Calculated properties

With DFT-HSE06, we obtain for LiBa2CuH6 in P4/mmm a magnetization M of 0.00 μB/atom.
With DFT-r2SCAN, we obtain for Li6Zr4S11 in P-1 a formation enthalpy of -1.71 eV/atom.
With Boltzmann equation in r²SCAN, we obtain for LuYSc2O6 in Pmn21 (temperature: 300) an orientationally averaged κ_lat at 300 K from r2SCAN of 2.49 W/m·K.
Calculations on BaAgBi in P63/mmc with r²SCAN+rVV10 yield an atomic volume of 32.7 Å³ per atom. In experiments on it, the volume is 32.17 Å³/atom (293 K, diffraction).
Calculations on PbLaLuS4 in Pnma with DFT-PBEsol yield an atomic volume of 23.9 Å³ per atom.
With LDA against the same mixture, we obtain for TaNbB4 in Pmmm (compare: mixture) a formation energy with respect to competing phases (LDA) of 4 meV per atom.
Calculations on Ca2ZnN2 in I4/mmm with r²SCAN+rVV10 yield a density of 3.65 g cm⁻³, a decomposition energy (negative if stable) of -113 meV per atom and an atomisation energy per atom of 4.05 eV/atom.
With DFT-r2SCAN, we obtain for PbSnI4 in P2/m an electron effective mass averaged in the layer plane from r2SCAN of 0.28 m₀.
With a calculation of effective masses (r²SCAN on HSE06's structure, without spin-orbit coupling), we obtain for NaZnP in P4/nmm an effective hole mass mh* along the direction of smallest mass of 0.33 m₀, a maximum eigenvalue of the hole effective-mass tensor of 2.66 m₀, a vertical energy spacing from the valence band edge to the next band below of 0.00 eV, a smallest vertical gap to the next band up among states near the conduction band edge of 0.45 eV, a minimum splitting between the top two valence bands near the VBM of 0.00 eV and a mean m* of the heavier charge carrier (r²SCAN) of 0.47 m₀.
Calculations on HfSnO3 in R-3 with DFT-HSE06 yield a magnetization M of 0.00 μB/atom.
With DFT-r2SCAN, we obtain for SrBe2N2 in I4/mcm (remark: without LO-TO splitting) an ω_max(Γ) of 1045 cm⁻¹.
Calculations on TaAu4 in I4/m with DFT-r2SCAN yield a density of 18.61 g cm⁻³, a decomposition energy (negative if stable) of 89 meV per atom, an atomisation energy per atom of 4.26 eV/atom and a N(EF) of 0.67 per eV per atom.
With DFT-PBE, we obtain for Ni2Pt3ZnH2 in P4/mmm a formation enthalpy of -0.12 eV/atom.
With r²SCAN with the coupling to phonons, we obtain for Ba2SrCa in Fm-3m an electronic specific heat coefficient γ calculated with r2SCAN of 24.99 mJ/(mol K²).
Calculations on orthoenstatite MgSiO3 with DFT-r2SCAN yield a static dielectric constant κ of 6.9. As measured, it has a static permittivity of 8.23 (enstatite, natural mineral).
Calculations on CaPdAu2 in P4/mmm with DFT-r2SCAN yield an atomic volume of 18.4 Å³ per atom.
With r²SCAN+rVV10, from the Fermi surface, we obtain for Li5Pt2 in P4/mbm a mean plasma energy ħω_p of 5.42 eV.
With r²SCAN+rVV10, we obtain for NaYOsH6 in F-43m a magnetization M of 0.00 μB/atom.
Calculations on NaAlSi3O8 in P-1 with DFT-r2SCAN yield a static dielectric constant κ of 5.7. In experiments on NaAlSi3O8 (P-1), the static permittivity is 6 (albite, natural mineral, impurities and moisture may affect value).
Calculations on HgIn2S2 in P-3m1 with DFT-HSE06 yield a calculated minimum direct band gap of 1.57 eV.
With DFT-r2SCAN, we obtain for PtAsS in P-6m2 a formation enthalpy of 0.05 eV/atom.
Calculations on Th5BBi3 in P63/mcm with r²SCAN+rVV10 yield an atomic volume of 28.4 Å³ per atom.
Calculations on Ca2PbO4 in Pbam with DFT-HSE06 (remark: without LO-TO splitting) yield an ω_max(Γ) of 582 cm⁻¹.
With r²SCAN, of the electrons alone, at long wavelengths, we obtain for K2(BF4)F in P21/c a Δn of 0.008 and an optical refractive index of 1.375.
With DFT-PBE, we obtain for Ti2NiB2H in Cmmm an atomic volume of 9.1 Å³ per atom.
Calculations on LiI·H2O in Pmm2 with vdW-DF3-opt2 yield an atomic volume of 15.6 Å³ per atom.
Calculations on La2Si6O15 in R-3c with DFT-r2SCAN yield a magnetization M of 0.00 μB/atom.
With DFT-HSE06, we obtain for LiCa2IO6 in R-3 a calculated minimum direct band gap of 5.21 eV.
Calculations on pyrite FeS2 with r²SCAN+rVV10 yield an atomic volume of 13.0 Å³ per atom. Measurements on it find a volume of 13.24 Å³/atom (diffraction).
With G0W0 from r²SCAN, we obtain for InSiTe3 in P-31m a minimum direct band gap Eg (G0W0 on r2SCAN) of 1.36 eV and an energy difference between the lowest direct and fundamental quasiparticle gaps (G₀W₀, r²SCAN starting point) of 0.29 eV.
With r²SCAN+rVV10, we obtain for BaSi in Cmcm a formation enthalpy of -0.56 eV/atom. When BaSi (Cmcm) is measured, the formation enthalpy is -100.2 kJ/mol (powder, Knudsen effusion vapour pressures).
With DFT-r2SCAN, we obtain for B2 YMg in Pm-3m a phonon-limited resistivity at 300 K along the most conductive direction (r2SCAN) of 30.92 uOhm cm.